Computed values

With SOGGA, we obtain for In4C2SSe (I-4) a ΔE$_{f}$ of 0.21 eV/atom.
Calculations on NaLaTi2O6 (P4/mmm) (at 2.5 GPa) with B3LYP yield a calculated lowest direct bandgap of 3.947 eV.
Calculations on Hg2Zn5S7 (R3m) with DFT (PBEsol) yield a m$_{e}$* of 0.11 m0.
With EAM (force field), we obtain for Mo$_{4}$Cu$_{3}$ (Fmmm) (remark: doubtful: it relaxed to a cell whose proportions differ from the given one's by over 8%) a G$_{VRH}$ of 74.33 GPa, an isotropic Young's modulus in the Voigt–Reuss–Hill (VRH) scheme of 191.5 GPa, a Hill-averaged Poisson ratio of 0.288, a longitudinal wave speed c$_{L}$ in a polycrystal of 5.212 km s⁻¹, a speed of sound (shear waves, polycrystal) of 2.843 km s⁻¹ and a Debye temperature from elastic wave velocities of 384.4 K.
With DFT (r2SCAN), we obtain for ZrHg$_{2}$Sb (I$\bar{4}$m2) ((001)-plane biaxial strain: -1.6%) a unit-cell edge length a of 4.238 Å, a unit-cell parameter c of 9.826 Å, a theoretical density of 11.56 g/cm3, a mean NN distance of 2.997 Å, a shortest center-to-vertex distance in the Sb coordination polyhedron of 2.997 Å and a maximum first-shell bond length around antimony of 3.244 Å.
Calculations on Fe5Co2Pt (I-4m2) with DFT (PBEsol) (remark: doubtful: the cells may differ in a second way, such as a distortion that only some of them made, so their differences needn't come from the stated change) yield a ΔE$_{f}$ of -0.01 eV/atom.
With hybrid DFT (HSE06), we obtain for CsVCl6 (F-43m) a mean atomic volume of 35.5 A^3/atom.
In the lab, YTaO4 (P2/c) shows a volume of 12.25 Å³/atom (diffraction). With DFT (r2SCAN), we obtain for YTaO$_{4}$ (P$\bar{4}$m2) a mean atomic volume of 11.4 A^3/atom.
With DFT (r2SCAN), we obtain for CsMg$_{3}$CdP$_{3}$ (Pmm2) (keeping the CsMg$_{3}$CdAs$_{3}$ lattice) a Debye temperature from elastic wave velocities of 244.4 K.
With vdW-DF3-opt1, we obtain for Cd2HgS2Te (Cm) (remark: doubtful: it includes the strain energy of another functional's geometry) a ΔE$_{f}$ of -0.42 eV/atom.
With TASK, we obtain for PdFe$_{5}$B$_{2}$ (Immm) (NSP calculation) a DOS near E$_{F}$ (about ±0.4 eV) of 1.331 states/eV per atom.
Calculations on Nb2Cu3 (P4/nmm) with MS-PBEl yield an index of refraction n for 193 nm light of 1.257 and an extinction coefficient at 193 nm of 2.257.
Calculations on Ba$_{6}$Re$_{2}$N$_{6}$O (R$\bar{3}$) ((0001)-plane biaxial strain: +1.6%) with hybrid DFT (HSE06) yield a net magnetization of 0.00 μ_B/atom.
With PET-MAD-S 1.6 (machine-learned potential), we obtain for Hg$_{2}$MgSSe$_{2}$ (P$\bar{3}$m1) (remark: without LO-TO splitting) a maximum zone-center phonon frequency (no LO-TO splitting) of 248 cm⁻¹.
Experiment gives unstrained NpSn3 (AuCu3 type, Pm-3m) an ordered moment of 0.29 μB (for Np, from Mössbauer effect, not neutrons). With HISS, we obtain for NpSn$_{3}$ (P4/mmm) ((100)-plane biaxial strain: +1.5%) a DOS near E$_{F}$ (about ±0.4 eV) of 0.394 states/eV per atom and a maximum spin magnetic moment on a single atom of 3.875 Bohr magnetons.
Calculations on VAu$_{3}$ (Pm$\bar{3}$m) with DFT (r2SCAN) yield a net magnetization of 0.89 μ_B/atom.